Computed values

Crystal, Space group, Theory, Result, lab value
zinc manganese indium fluoride ZnMnIn₂F₆, Fm3̄m, r2SCAN+U, largest sphere-integrated spin magnetic moment 4.28 Bohr magnetons, -
NiAs-type CrSb, -, r²SCAN, largest sphere-integrated spin magnetic moment 3.23 Bohr magnetons; avg. spin splitting (VBM − 1 eV to VBM) 0.348 eV; average spin splitting in the lowest 1 eV of unoccupied states 0.26 eV; maximum current spin polarization 0.0 %; E(best non-AM order) − E(best AM order) 79 meV per magnetic atom, "ordered moment = 2.7 μB (B8_1 (NiAs type), for Cr, given as 2S, below Neel point, neutron diffraction)"
lithium manganese sulfide Li₁₄Mn₂S₉, P3̄, r²SCAN, largest sphere-integrated spin magnetic moment 4.11 Bohr magnetons, -
intermetallic Ti₂V₂Zn, I4/mmm, r²SCAN, largest sphere-integrated spin magnetic moment 1.12 Bohr magnetons, -
potassium chromium fluoride KCrF₃, P4/mmm, r2SCAN+U, largest sphere-integrated spin magnetic moment 3.12 Bohr magnetons, "KCrF3 (monoclinic perovskite (I112/m), C2/m): ordered moment = 3.34 μB (for Cr, 10 K, neutron powder diffraction)"
gadolinium tin oxide Gd₈Sn₃O₈, C2/m, r²SCAN, largest sphere-integrated spin magnetic moment 6.86 Bohr magnetons, -
CaCoIr, Imma, r²SCAN, largest sphere-integrated spin magnetic moment 1.77 Bohr magnetons; avg. spin splitting (VBM − 1 eV to VBM) 0.220 eV; average spin splitting in the lowest 1 eV of unoccupied states 0.22 eV; maximum current spin polarization 80 %; E(best non-AM order) − E(best AM order) 9.3 meV per magnetic atom, -
TlMnSbTe₃, P2₁/m, r2SCAN+rVV10, largest sphere-integrated spin magnetic moment 4.26 Bohr magnetons, -
gallium tin molybdenum oxide GaSnMoO₆, P4₂nm, r2SCAN+U, largest sphere-integrated spin magnetic moment 0.57 Bohr magnetons; avg. spin splitting (VBM − 1 eV to VBM) 0.049 eV; average spin splitting in the lowest 1 eV of unoccupied states 0.10 eV; E(best non-AM order) − E(best AM order) 4.5 meV per magnetic atom, -
RuBrCl₆, C2/c, r2SCAN+rVV10, largest sphere-integrated spin magnetic moment 1.57 Bohr magnetons; E(best non-AM order) − E(best AM order) -9.6 meV per magnetic atom, -
AmS₂I₂, P1̄, r2SCAN+rVV10, largest sphere-integrated spin magnetic moment 5.80 Bohr magnetons, -
Na2NiPtO4, P2/m, r2SCAN+U, largest sphere-integrated spin magnetic moment 1.69 Bohr magnetons, -